Calculated properties

Measurements on TiO2 (P42/mnm) find an ionisation energy of 7.36 eV (single crystal, (001) face, photoelectron spectroscopy). With LDA, we obtain for the (001) surface plane of TiO2(B) (C2/m, monoclinic) (d_slab = 6.3 Å) an IP of 7.03 eV.

Calculations on Y substituting for La in rock-salt LaTe (Fm-3m) (1 in 16) with r²SCAN yield a substitution energy of 0.68 eV.

Calculations on hexagonal CoCu (P-6m2, hexagonal) with PBE yield a magnetic moment per atom of 0.78 μ_B/atom.

With WC, we obtain for orthorhombic MoMn (010) (Cmmm, orthorhombic) (d_slab = 4.2 Å) a magnetic moment per atom of 0.59 μ_B/atom.